{"compound": "GaN", "space_group": "No. 186", "system": "biaxially strained by +3.6% in the (0001) plane", "method": "HSE06@PBE", "calculated largest energy gap near the Fermi level [eV]": 2.393, "calculated HOMO-LUMO gap [eV]": 2.393, "measured": "unstrained GaN (hexagonal, P63mc): band gap = 3.4 eV"}
{"compound": "cristobalite-type BAsO4", "space_group": "No. 82", "system": "neutral As(B) defect, 30-atom supercell", "method": "HSE06@PBE", "calculated largest energy gap near the Fermi level [eV]": 4.184, "calculated HOMO-LUMO gap [eV]": 4.184}
{"compound": "alpha-LiH2N", "space_group": "No. 82", "system": "C(N) defect, 12.5% C-doped", "method": "PBE+D3(BJ)", "remark": "doubtful", "calculated largest energy gap near the Fermi level [eV]": 1.477}
{"compound": "Mg5Zn2O7", "space_group": "No. 12", "system": "neutral Va(O) defect (next to 4 Mg and 2 Zn), 42-atom supercell", "method": "HSE06@PBE", "calculated largest energy gap near the Fermi level [eV]": 3.528, "calculated HOMO-LUMO gap [eV]": 3.528}
{"compound": "Pb4SnSe5", "space_group": "No. 12", "method": "HSE06", "calculated largest energy gap near the Fermi level [eV]": 0.432, "calculated HOMO-LUMO gap [eV]": 0.432}
{"compound": "SiGe5N8", "space_group": "Pm", "system": "neutral N vacancy (site 1 of 8), 28-atom cell", "method": "PBEsol", "remark": "doubtful: the moment doesn't fit the electron count, so bands are partly filled on this k-mesh", "calculated largest energy gap near the Fermi level [eV]": 1.229, "calculated HOMO-LUMO gap [eV]": 0.000}
{"compound": "willemite-II Si3N4", "space_group": "I-43d", "method": "HSE06", "calculated largest energy gap near the Fermi level [eV]": 5.541, "calculated HOMO-LUMO gap [eV]": 5.541, "measured": "Si3N4 (amorphous): band gap = 5.0 eV (stoichiometric)"}
{"compound": "Ba2TiPbO6", "space_group": "No. 99", "system": "neutral F(i) defect, 30-atom supercell", "method": "PBE", "remark": "doubtful", "calculated largest energy gap near the Fermi level [eV]": 0.349}
{"compound": "Hf2TiVO8", "space_group": "No. 10", "system": "neutral vanadium on the hafnium site, 24-atom supercell", "method": "HSE06", "remark": "doubtful", "calculated largest energy gap near the Fermi level [eV]": 2.613}
{"compound": "Mg2ZnO3", "space_group": "P-3m1", "system": "neutral O vacancy (next to 6 Mg), 24-atom cell", "method": "PBE+D3(BJ)", "remark": "doubtful", "calculated largest energy gap near the Fermi level [eV]": 1.095}
{"compound": "2H-SiC", "space_group": "P63mc", "system": "Sb substituting for C, 1 in 24", "method": "PBEsol+D3(BJ)", "calculated largest energy gap near the Fermi level [eV]": 1.619, "calculated HOMO-LUMO gap [eV]": 0.000, "measured": "undoped SiC (2H, P63mc): band gap = 3.2 eV"}
{"compound": "Hf2ZrSe6", "space_group": "No. 164", "method": "HSE06@PBE", "calculated largest energy gap near the Fermi level [eV]": 0.925, "calculated HOMO-LUMO gap [eV]": 0.925}
{"compound": "Pb3ZrTi2O9", "space_group": "P4mm", "system": "F substituting for O (site 6 of 6), 1 in 18", "method": "PBE", "calculated largest energy gap near the Fermi level [eV]": 2.135, "calculated HOMO-LUMO gap [eV]": 0.000}
{"compound": "Hf2S3Se", "space_group": "P3m1", "system": "neutral S interstitial, 24-atom cell", "method": "PBE", "calculated largest energy gap near the Fermi level [eV]": 0.757, "calculated HOMO-LUMO gap [eV]": 0.757}
{"compound": "Sn2GeSi", "space_group": "No. 160", "method": "HSE06", "calculated largest energy gap near the Fermi level [eV]": 0.281, "calculated HOMO-LUMO gap [eV]": 0.281}
{"compound": "GeSiO4", "space_group": "No. 5", "system": "N(O) defect (site 2 of 5), sublattice concentration 1/24", "method": "PBE0@PBE", "remark": "doubtful", "calculated largest energy gap near the Fermi level [eV]": 3.621}
{"compound": "CrFeO3", "space_group": "No. 148", "system": "Co(Fe) defect, sublattice concentration 1/8", "method": "r2SCAN+rVV10", "calculated largest energy gap near the Fermi level [eV]": 0.792, "calculated HOMO-LUMO gap [eV]": 0.000, "measured": "undoped CrFeO3 (alloy, R-3c): band gap = 1.67 eV (diffuse reflectance at room temperature)"}
{"compound": "alpha-quartz SiO2", "method": "r2SCAN+D3(BJ)", "calculated largest energy gap near the Fermi level [eV]": 6.463, "calculated HOMO-LUMO gap [eV]": 6.463, "measured": "band gap = 9.0 eV (quartz, approximate)"}
{"compound": "MgCdZn2O4", "space_group": "No. 38", "system": "Sn(Cd) defect, sublattice concentration 1/4", "method": "PBEsol", "calculated largest energy gap near the Fermi level [eV]": 1.149, "calculated HOMO-LUMO gap [eV]": 1.149}
{"compound": "ZrNCl", "system": "freestanding sheet", "method": "PBE", "calculated largest energy gap near the Fermi level [eV]": 1.853, "calculated HOMO-LUMO gap [eV]": 1.853}
{"compound": "TaNbO5", "space_group": "No. 6", "method": "WC", "calculated largest energy gap near the Fermi level [eV]": 1.767, "calculated HOMO-LUMO gap [eV]": 1.767}
{"compound": "rhombohedral B4C", "space_group": "R-3m", "method": "WC", "calculated largest energy gap near the Fermi level [eV]": 1.453, "calculated HOMO-LUMO gap [eV]": 1.453, "measured": "band gap = 2.09 eV (boron carbide, exact stoichiometry not stated; later revised value)"}
{"compound": "Y3Au3Sb4", "space_group": "No. 220", "method": "rSCAN", "calculated largest energy gap near the Fermi level [eV]": 0.762, "calculated HOMO-LUMO gap [eV]": 0.762}
{"compound": "NaLaW2O8", "space_group": "No. 5", "method": "r2SCAN", "calculated largest energy gap near the Fermi level [eV]": 4.527, "calculated HOMO-LUMO gap [eV]": 4.527, "measured": "NaLaW2O8 (I41/a): optical gap = 4.07 eV (powder, UV absorption spectroscopy)"}